First-principles data

Task: estimate the r2SCAN result for MoN (P63/mmc) (-0.5% uniaxial strain along [0001]) (remark: without LO-TO splitting).
Answer: top optical phonon 608 cm-1

Q: What does r2SCAN give for 1T-PdSe<sub>2</sub> (P-3m1, trigonal) (sheared by +0.75% between the [0001] and [1-100] axes) (remark: without LO-TO splitting)?
A: The top optical phonon is 231 cm-1.
As measured, unstrained PdSe2 (orthorhombic puckered pentagonal layered, Pbca) has a highest zone-centre phonon of 271.5 cm⁻¹ (300 K, Raman).

Task: estimate the r2SCAN result for Mo<sub>2</sub>RhCo (Pmmm, orthorhombic) (remark: without LO-TO splitting).
Answer: top optical phonon 241 cm-1

Task: estimate the MACE-MPA-0 (machine-learned potential) result for MgHg<sub>4</sub>STe<sub>4</sub> (Imm2, orthorhombic) (remark: without LO-TO splitting).
Answer: top optical phonon 254 cm-1